Simulation summary

| formula | space group | measured | theory | remark | formation energy from the elements [eV/atom] |
|---|---|---|---|---|---|
| Li3 Na1 S4 Sr2 | Cm | - | BEEF-vdW | - | -1.70 |
| Ti2Pt2PbSi | R3m | - | DFT (PBEsol) | - | -0.72 |
| S1 Se2 Sr3 | Immm | - | DFT (r2SCAN) | - | -2.41 |
| Cu1 Ga2 Zr1 | P4/nmm | - | optB88-vdW | - | -0.35 |
| Ir4PdAuZn6 | I4/mmm | - | hybrid DFT (HSE06) | - | -0.34 |
| Al2 Ca2 Ga2 S1 Se7 | Pm | - | PET-OMat-S (machine-learned potential) | - | -1.06 |
| BaPtZn2Si | I4mm | - | optB88-vdW | - | -0.56 |
| AlP | P42/mnm | AlP (F-43m): formation enthalpy = -166.5 kJ/mol (single crystal, 298 K) | hybrid DFT (HSE06) | doubtful: it includes the strain energy of another functional's geometry | -0.66 |
| Br5 In2 K3 | I4/mmm | - | r2SCAN+SOC | - | -1.57 |
| ZrNi5 | Cmmm | ZrNi5 (F-43m): formation enthalpy = -209.9 kJ/mol (powder, calorimetry) | hybrid DFT (HSE06) | - | -0.17 |
| Ba2 Ca1 Ge1 Te4 | P2/m | - | DFT (PBEsol) | - | -1.26 |
| Sn1 Ti1 | P63/mmc | - | RPA@r2SCAN | - | -0.15 |
| Ba1 Cu1 Ga1 Si2 | I-4m2 | - | MS-B86bl | - | -0.24 |
| Cu4 In1 Y1 | F-43m | - | DFT-LDA | - | -0.32 |
| B1 P1 Si2 | I-42d | - | MS-PBEl | - | -0.18 |
| Hf6Mn3Ni2Ir | Immm | - | DFT-LDA | doubtful: it includes the strain energy of another functional's geometry | -0.41 |
| Cd2 Cl1 F1 H4 Rb2 | I4/mmm | - | rVV10 | - | -0.74 |
| MoIrAl | Imma | - | BEEF-vdW | - | -0.36 |
| Cd2 Se1 Te3 Zn2 | P-4m2 | - | vdW-DF | - | -0.51 |
| LiGeNO | Pmmn | - | DFT-LDA | doubtful: it includes the strain energy of another functional's geometry | -1.36 |
| C2 Ge6 Si7 Sn1 | Imm2 | - | DFT-LDA | doubtful: it includes the strain energy of another functional's geometry | 0.34 |
| Ga2 La1 Ti2 | I4/mmm | - | DFT (r2SCAN) | - | -0.47 |
| Au1 In2 Pt1 Ti2 | P-6m2 | - | vdW-DF | - | -0.32 |
| Zr4PtZn | Cmmm | - | TM | doubtful: it includes the strain energy of another functional's geometry | -0.42 |
| Au1 Ga2 La1 Zn1 | I-4m2 | - | hybrid DFT (HSE06) | - | -0.67 |
| Sc3GaInN5 | Imm2 | - | hybrid DFT (HSE06) | - | -1.16 |
| Hf2 Nb3 Pd3 Ti3 Zr1 | Cmm2 | - | r2SCAN+rVV10 | - | -0.33 |
| Pt1 S3 Se3 Zr2 | P3m1 | - | r2SCAN+D3(BJ) | - | -1.30 |
| Ag1 Ge2 H6 Na1 | Pm | - | DFT (r2SCAN) | - | 0.09 |
| Y4Ru3In | P4/mmm | - | PET-OMat-S (machine-learned potential) | - | -0.33 |
| As2 K1 Na1 Zn2 | P-3m1 | - | SOGGA | - | -0.36 |
| SrIBr | Pnma | - | optB88-vdW | doubtful: it includes the strain energy of another functional's geometry | -2.36 |